DFT results

At the DFT (r2SCAN) level, tetragonal tantalum boride Ta2B (I4/mcm) shows an elongation of the equilibrium morphology of 1, a flatness of the equilibrium crystal habit of 1.027, a Wulff-averaged surface energy of 3.30 J/m2, a formation energy ΔEf for a 5 nm crystallite of -0.239 eV atom⁻¹ and a sphericity of the Wulff shape of 0.97.
According to r2SCAN+rVV10, a neutral Ga vacancy in Ga5As3Te3 (Cm) has a total magnetic moment change ΔM upon vacancy formation of 0.00 μ_B.
At the DFT (r2SCAN) level, orthorhombic nickel iridium phosphide NiIrP (Pnma) shows a V/N of 12.7 Å3/atom.
According to r2SCAN+rVV10, the tetragonal La-Sc-Au compound LaSc4Au5(105) surface (P4/mmm) has a γ_surf of 1.36 J/m2.
At the the study of adsorption in HSE06+D4 (starting from r2SCAN's structures) level, the (10-14) surface of HfTiN2 (R-3m) shows a ΔE_ads of O (HSE06-D4) of -1.07 eV.
At the a search for hops corrected in HSE06 (with a learned potential, which alone relaxed some or all structures) level, orthorhombic iron aluminum titanium oxide FeAlTiO5 (Cmc21) (ion: Li, by: interstitial, directions: 1) shows a lowest barrier to long-range interstitial Li migration with the HSE06 hybrid functional of 0.579 eV.
According to DFT (r2SCAN), the orthorhombic manganese cobalt germanide Mn6Co5Ge(100) surface (Imm2) has a work function φ of 4.53 eV.
At the DFT (r2SCAN) level, tetragonal bismuth scandium telluride BiSc4Te3 (I4/mmm) shows a shear modulus of elasticity of 35 GPa and an E of 89 GPa.
At the r2SCAN+U level, monoclinic copper magnesium iron oxide Cu3MgFe2O8 (C2/m) shows a magnetic moment of 0.36 μB/atom.
In experiments on CaSnO3 (R-3), the band gap is 4.4 eV (powder, optical absorption). At the hybrid DFT (HSE06) level, CaSnO3 (R-3) shows a calculated bandgap of 4.85 eV.
According to r2SCAN+rVV10, tetragonal scandium iridium silicide Sc3Ir5Si2 (P4/mbm) has a shear modulus of elasticity of 114 GPa and an E of 289 GPa.
At the r2SCAN+rVV10 level, cubic yttrium cadmium oxide Y3CdO (Pm-3m) shows a theoretical density of 6.09 g/cc, an E_hull (compound itself excluded from the hull) of -15 meV/atom, a crystal binding energy relative to isolated atoms of 4.93 eV atom⁻¹ and an electronic density of states at the Fermi level N(EF) of 0.38 per eV per atom.
At the DFT (r2SCAN) level, the (101) surface of CuAg (P4/mmm) (slab: large) shows a r2SCAN Ead(H2O) of -0.31 eV, a r2SCAN Ead(NH3) of -0.59 eV and a r2SCAN adsorption energy difference (H2O minus NH3) of 0.285 eV.
At the r2SCAN+rVV10 level, the (0001) surface of Ba2N (R-3m) shows a work function φ of 3.18 eV.
According to r2SCAN+U, monoclinic calcium manganese oxide Ca5MnO6 (C2/m) has a heat of formation of -3.06 eV atom⁻¹.
At the DFT (r2SCAN) level, a dilute Rh solute in cubic Co-Ni compound Co7Ni (Fm-3m) shows a solution energy of Rh relative to its pure element of 0.03 eV, an enthalpy of dissolution per Rh atom at saturation of 0.10 eV and a volume change per Rh solute atom of 5.0 Å³.